Q: What does GFN1-xTB (tight binding) give for monoclinic ordered MoS1.25Se0.75 in Cm, monoclinic (-3.6% (100) biaxial strain) (remark: doubtful: it relaxed to a cell whose proportions differ from the given one's by over 8%)?
A: The conduction-band effective mass is 0.86 m₀.

Q: What does DFT (PBEsol) give for Hf4WC5 in R-3m (+0.5% biaxial strain in the (0001) plane)?
A: The unit-cell parameter a is 3.229 Å, the c lattice constant is 39.30 Å, the crystallographic density D_x is 13.45 g cm⁻³, the average nearest-neighbor distance is 2.265 Å, the d_min(Hf–first shell) is 2.285 Å and the maximum first-shell Hf–neighbour separation r_max is 2.305 Å.

Task: estimate the SevenNet-0+D3(BJ) (machine-learned potential) result for LiScO2 in I41/amd.
Answer: formation energy per atom -3.14 eV atom⁻¹

Task: estimate the GLLB-SC result for Ba2HfZrO6 in P4/mmm (at 6 GPa) (remark: doubtful: the result may have an error that comes from the set-up or the analysis).
Answer: conduction-band effective mass 0.55 m₀

Task: estimate the MACE-MPA-0 (machine-learned potential) result for tetragonal Li2MnCoAs2 in P-4m2, tetragonal (+0.8% strain applied along the [100] axis).
Answer: volume per atom 15.1 Å^3/atom

Q: What does r2SCAN meta-GGA give for tetragonal AgNdO2 in I4_1/amd, tetragonal?
A: The volume per atom is 15.7 Å^3/atom.

Task: estimate the DFT (PBE) result for tetragonal ScPO4 in I-4, tetragonal.
Answer: VRH shear modulus G 15.31 GPa, aggregate Young's modulus Y (VRH) 41.45 GPa, single-crystal elastic constant C11 71.62 GPa, single-crystal elastic constant C12 25.41 GPa and single-crystal elastic constant C13 41.98 GPa

Task: estimate the r2SCAN meta-GGA result for CoNi3Si2 in Pmc21 (+4.5% shear strain between [100] and [010]).
Answer: average nearest-neighbor distance 2.270 Å, d_min(Co–first shell) 2.290 Å and maximum first-shell Co–neighbour separation r_max 2.741 Å

Q: What does DFT (PBE) give for monoclinic TaSbO5 in Pm, monoclinic?
A: The conduction-band effective mass is 0.47 m₀.

Experiment gives unstrained Ga (Cmce) a volume of 19.47 Å³/atom (diffraction).
Task: estimate the DFT (PBEsol) result for orthorhombic Ga in Cmce, orthorhombic (+2% strain applied along the [010] axis).
Answer: volume per atom 19.6 Å^3/atom

Q: What does DFT (PBEsol) give for tetragonal PtNiGa2 in P4/mmm, tetragonal (+2.4% (001) biaxial strain)?
A: The volume per atom is 13.4 Å^3/atom.

Q: What does r2SCAN meta-GGA give for orthorhombic CsGeI2Br in Pmmm, orthorhombic (+1% (001) biaxial strain)?
A: The calculated energy gap is 1.76 eV.